Calculated properties

Ta2WGe3Si3 in C2 was studied in MS-B86bl, where its density of states within about 0.4 eV of the Fermi level equals 0.300 states/eV per atom.

The Va$_{In}^{0}$ defect in In$_{2}$Ti$_{6}$N in P$\bar{3}$m1 (27-site supercell, all Δμ = 0 relative to the elemental phases) was studied in HSE06 (remark: doubtful: it includes the strain energy of another functional's geometry), where its formation energy equals 4.29 eV.

The Si$_{i}^{0}$ defect in Pt$_{3}$IrZr$_{2}$Si$_{4}$ in P$\bar{4}$m2 (40-site supercell, all Δμ = 0 relative to the elemental phases) was studied in HSE06 (remark: doubtful: it includes the strain energy of another functional's geometry), where its formation energy equals 3.68 eV.

BiNa$_{2}$Cs in Fm$\bar{3}$m was studied in r²SCAN+D3(BJ), where its calculated smallest direct gap equals 0.675 eV.

Within r²SCAN, C14 Ru$_{2}$Y is found to have a density of states within about 0.4 eV of the Fermi level of 1.025 states/eV per atom.

Within PET-MAD-S 1.6 (machine-learned potential), a (11$\bar{2}$0)-oriented RuNbGe surface in P$\bar{6}$m2 (10.6-Å-thick slab) is found to have a surface energy of 2.39 J/m2.

Within r²SCAN, RhYP in I4$_{1}$md is found to have a density of states within about 0.4 eV of the Fermi level of 0.495 states/eV per atom.

Within PBEsol, K substituting for Ba (next to 3 Ba, 12 Mg and 1 Sr) in Ba3SrMg8 in P3m1 (1 in 9) is found to have a substitution energy of 0.73 eV.

Within MN15, Sn$_{2}$Pb$_{2}$MgS$_{5}$ in R3m is found to have a calculated widest gap near the Fermi level of 1.635 eV and a calculated gap between filled and empty levels of 1.635 eV.

Within LDA+SOC, FeCd$_{4}$OSe$_{4}$ in I$\bar{4}$ is found to have a magnetic moment of 0.40 μB/atom.

When NaP (P212121) is measured, the volume is 21.60 Å³/atom (diffraction). Within MACE-MPA-0 (machine-learned potential), NaP in P212121 is found to have a volume of 21.3 Å³/atom.

Within HSE06, the F$_{O}$ defect (site 2 of 2) in AuLa$_{2}$LiO$_{2}$Te$_{2}$ in P$\bar{4}$m2 (substitution level 1/8) (remark: doubtful: it includes the strain energy of another functional's geometry) is found to have a substitution energy of 0.88 eV.

NaLiTe in P4/nmm was studied in PET-OMAD-S (machine-learned potential), where its elastic constant C44 equals 14.79 GPa, its Poisson's ratio (Hill average) equals 0.245, its longitudinal speed of sound in a polycrystal equals 3.472 km/s, its transverse speed of sound in a polycrystal equals 2.017 km/s and its elastic Debye temperature equals 229.6 K.

The Ga$_{Co}$ defect (12-fold site) in Al$_{5}$Co$_{4}$Si in P$\bar{1}$ (substitution level 1/12) was studied in LDA, where its density of states within about 0.4 eV of the Fermi level equals 0.569 states/eV per atom.

a (110)-oriented HfScN$_{2}$ surface in P4/mmm (4.5-Å-thick slab) was studied in LDA, where its work function equals 2.09 eV.

a (11$\bar{2}$0)-oriented Cd$_{4}$MgS$_{2}$Te$_{3}$ surface in R3m (8.8-Å-thick slab) was studied in HSE06, where its calculated smallest direct gap equals 2.341 eV.